Computed values

Within PBE0@PBE, K2TaNbO6 (space group R3m) (-1.5% biaxial strain in the (11-20) plane) is found to have a theoretical band gap of 4.54 eV. Experimentally, unstrained KTa0.5Nb0.5O3 (alloy) has a band gap of 3.6 eV. cesium lead triiodide (space group I4/mcm) (+1.2% strain applied along the [100] axis) was studied in HSE06@PBE, where its theoretical band gap equals 1.84 eV. Within PBE0, Cd2MgSSe2 (space group I-4m2) is found to have a theoretical band gap of 2.91 eV. indium aluminum gallium nitride (In2AlGaN4) (space group P3m1) (-1.6% strain applied along the [11-20] axis) was studied in PBE0@PBE, where its theoretical band gap equals 2.31 eV. InPS4 (space group I-4) (under biaxial strain of -1.5% in the (100) plane) was studied in HSE06@PBE, where its theoretical band gap equals 3.36 eV. Experiment gives unstrained InPS4 (I-4) a band gap of 3.44 eV. zinc gallium oxide (Zn3Ga2O6) (space group R3m) ((0001) in-plane biaxial strain of +2%, no out-of-plane cell relaxation) was studied in PBE+D3(BJ), where its theoretical band gap equals 0.78 eV. h-boron nitride (space group P63/mmc) (P = 1.5 GPa) was studied in PBE0, where its theoretical band gap equals 5.32 eV. Measurements on BN (hexagonal, P63/mmc) at ambient pressure find a band gap of 6.4 eV (approximate). magnesium zinc oxide (MgZnO2) (space group P3m1) was studied in PBE0@PBE, where its theoretical band gap equals 3.85 eV. Measurements on MgZnO2 (alloy, P63mc) find a band gap of 4.5 eV (film). Within SCAN, marcasite iron ditelluride (ε = +2% along [010], all other strain components zero) is found to have a theoretical band gap of 0.47 eV. In the lab, unstrained FeTe2 (Pnnm) shows a band gap of 0.92 eV (thermal gap). scandium indium gallium oxide (ScIn2GaO6) (space group P-6m2) was studied in HSE06, where its theoretical band gap equals 3.26 eV. MgLa2TiO6 (space group P21/c) (+2% uniaxial strain along [100]) was studied in HSE06, where its theoretical band gap equals 4.74 eV. titanium aluminum nitride (Ti3AlN) (space group Pm-3m) (-1.5% strain applied along the [110] axis) was studied in PBEsol, where its theoretical band gap equals 0.00 eV.